DFT results

Q: What does r2SCAN meta-GGA give for Zn$_3$Pt$_4$Mn (space group I4/mmm)?
A: The maximum local magnetic moment is 4.03 μ_B, the spontaneous magnetization is 0.00 T, the absolute spin polarisation at the Fermi level is 0.00 % and the energy of the lowest non-ferromagnetic order relative to the ferromagnetic state is -52 meV per magnetic atom.

Q: What does r²SCAN+U give for tetragonal spinel copper(II) chromite?
A: The maximum local magnetic moment is 2.42 μ_B, the spontaneous magnetization is 0.82 T and the energy of the lowest non-ferromagnetic order relative to the ferromagnetic state is -90 meV per magnetic atom.
In the lab, it shows an ordered moment of 2.61 μB (for Cr, the total of its ferrimagnetic and antiferromagnetic components, at 2 K, by neutron diffraction, on a powder) and a saturation moment per atom of 0.071 μB (tetragonal spinel (c/a < 1), approximate).

Q: What does r²SCAN+rVV10 give for In$_{15}$MnSe$_{16}$S$_8$ (space group P1) (remark: the magnetic order is undecided)?
A: The maximum local magnetic moment is 3.65 μ_B, the spontaneous magnetization is 0.04 T and the energy of the lowest non-ferromagnetic order relative to the ferromagnetic state is 0.0 meV per magnetic atom.

Q: What does HSE06 hybrid DFT give for CoAs$_2$O$_6$ (space group P-31m)?
A: The maximum local magnetic moment is 2.69 μ_B, the spontaneous magnetization is 0.00 T and the energy of the lowest non-ferromagnetic order relative to the ferromagnetic state is -6 meV per magnetic atom.
In the lab, it shows an ordered moment of 2.66 μB (for Co, low-temperature neutron powder diffraction).

Task: estimate the r2SCAN meta-GGA result for Ba6Ru3O12Cl2 (space group P-3m1).
Answer: maximum local magnetic moment 1.37 μ_B, spontaneous magnetization 0.00 T and energy of the lowest non-ferromagnetic order relative to the ferromagnetic state -26 meV per magnetic atom

Task: estimate the r2SCAN meta-GGA result for AlFeNb (space group Cmcm).
Answer: maximum local magnetic moment 2.41 μ_B, spontaneous magnetization 0.00 T, absolute spin polarisation at the Fermi level 0.00 % and energy of the lowest non-ferromagnetic order relative to the ferromagnetic state -16 meV per magnetic atom

Q: What does r2SCAN meta-GGA give for TiAu2 (space group I4/mmm)?
A: The maximum local magnetic moment is 0.66 μ_B, the spontaneous magnetization is 0.00 T, the absolute spin polarisation at the Fermi level is 0.00 % and the energy of the lowest non-ferromagnetic order relative to the ferromagnetic state is -19 meV per magnetic atom.

Q: What does r2SCAN meta-GGA give for SrCu3O4 (space group Cmmm)?
A: The maximum local magnetic moment is 0.57 μ_B and the spontaneous magnetization is 0.00 T.

Q: What does r2SCAN meta-GGA give for ZnNi$_7$Ca$_2$P$_3$ (space group I-4m2) (remark: the magnetic order is undecided)?
A: The maximum local magnetic moment is 0.23 μ_B, the spontaneous magnetization is 0.00 T, the absolute spin polarisation at the Fermi level is 0.00 % and the energy of the lowest non-ferromagnetic order relative to the ferromagnetic state is -2 meV per magnetic atom.

Task: estimate the HSE06 hybrid DFT result for Cr$_3$LiO$_8$ (space group Pnnm).
Answer: maximum local magnetic moment 2.42 μ_B, spontaneous magnetization 0.00 T and energy of the lowest non-ferromagnetic order relative to the ferromagnetic state -10 meV per magnetic atom

Q: What does r2SCAN meta-GGA give for Mn2Pt5Zn (space group Pbam)?
A: The maximum local magnetic moment is 4.05 μ_B, the spontaneous magnetization is 0.88 T, the absolute spin polarisation at the Fermi level is 19 % and the energy of the lowest non-ferromagnetic order relative to the ferromagnetic state is 15 meV per magnetic atom.

Q: What does r2SCAN meta-GGA give for Ga$_2$Fe$_3$Mn$_4$ (space group P-1)?
A: The maximum local magnetic moment is 3.53 μ_B, the spontaneous magnetization is 0.00 T, the absolute spin polarisation at the Fermi level is 0.00 % and the energy of the lowest non-ferromagnetic order relative to the ferromagnetic state is -6 meV per magnetic atom.

Q: What does r2SCAN meta-GGA give for Mo$_5$Ta$_6$Ti (space group Cmmm) (remark: the magnetic order is undecided)?
A: The maximum local magnetic moment is 0.33 μ_B, the spontaneous magnetization is 0.04 T, the absolute spin polarisation at the Fermi level is 1 % and the energy of the lowest non-ferromagnetic order relative to the ferromagnetic state is 2 meV per magnetic atom.

Task: estimate the r2SCAN meta-GGA result for Hf$_7$TaP$_{16}$O$_{56}$ (space group P1) (remark: the magnetic order is undecided).
Answer: maximum local magnetic moment 0.41 μ_B, spontaneous magnetization 0.01 T and energy of the lowest non-ferromagnetic order relative to the ferromagnetic state 0.0 meV per magnetic atom

Task: estimate the r²SCAN+rVV10 result for Ta$_7$S$_{12}$ (space group C2/m) (remark: the magnetic order is undecided).
Answer: maximum local magnetic moment 0.44 μ_B, spontaneous magnetization 0.02 T, absolute spin polarisation at the Fermi level 37 % and energy of the lowest non-ferromagnetic order relative to the ferromagnetic state -1 meV per magnetic atom

Task: estimate the HSE06 hybrid DFT result for Bi$_4$Cu$_4$W$_7$O$_{32}$Se (space group P1) (remark: the magnetic order is undecided).
Answer: maximum local magnetic moment 0.74 μ_B, spontaneous magnetization 0.04 T and energy of the lowest non-ferromagnetic order relative to the ferromagnetic state 0.0 meV per magnetic atom

Task: estimate the r2SCAN meta-GGA result for MgY$_4$N$_3$ (space group P6$_3$/mmc) (remark: the magnetic order is undecided).
Answer: maximum local magnetic moment 0.07 μ_B, spontaneous magnetization 0.05 T and absolute spin polarisation at the Fermi level 18 %

Task: estimate the r²SCAN+U result for Mn24ClF47 (space group P1).
Answer: maximum local magnetic moment 4.27 μ_B, spontaneous magnetization 0.00 T and energy of the lowest non-ferromagnetic order relative to the ferromagnetic state -18 meV per magnetic atom

Task: estimate the r2SCAN meta-GGA result for Bi$_3$La$_4$ (space group I-43d).
Answer: maximum local magnetic moment 0.30 μ_B, spontaneous magnetization 0.13 T, absolute spin polarisation at the Fermi level 9 % and energy of the lowest non-ferromagnetic order relative to the ferromagnetic state 15 meV per magnetic atom

Task: estimate the r2SCAN meta-GGA result for AgMg15Hf8O32 (space group Cm) (remark: the magnetic order is undecided).
Answer: maximum local magnetic moment 0.41 μ_B, spontaneous magnetization 0.02 T and energy of the lowest non-ferromagnetic order relative to the ferromagnetic state 0.0 meV per magnetic atom

Task: estimate the r2SCAN meta-GGA result for MnTiSb (space group P4/nmm).
Answer: maximum local magnetic moment 3.53 μ_B, spontaneous magnetization 0.00 T, absolute spin polarisation at the Fermi level 0.00 % and energy of the lowest non-ferromagnetic order relative to the ferromagnetic state -22 meV per magnetic atom

Task: estimate the r2SCAN meta-GGA result for OsGdSr$_2$O$_6$ (space group C2/m).
Answer: maximum local magnetic moment 6.82 μ_B, spontaneous magnetization 0.00 T and energy of the lowest non-ferromagnetic order relative to the ferromagnetic state -41 meV per magnetic atom

Q: What does r²SCAN+U give for MoNa$_3$O$_4$ (space group P2/c) (remark: the magnetic order is undecided)?
A: The maximum local magnetic moment is 0.53 μ_B, the spontaneous magnetization is 0.12 T and the energy of the lowest non-ferromagnetic order relative to the ferromagnetic state is 0.0 meV per magnetic atom.

Q: What does r2SCAN meta-GGA give for IrCu$_2$O$_5$ (space group C2/c)?
A: The maximum local magnetic moment is 0.67 μ_B, the spontaneous magnetization is 0.00 T, the absolute spin polarisation at the Fermi level is 0.00 % and the energy of the lowest non-ferromagnetic order relative to the ferromagnetic state is -36 meV per magnetic atom.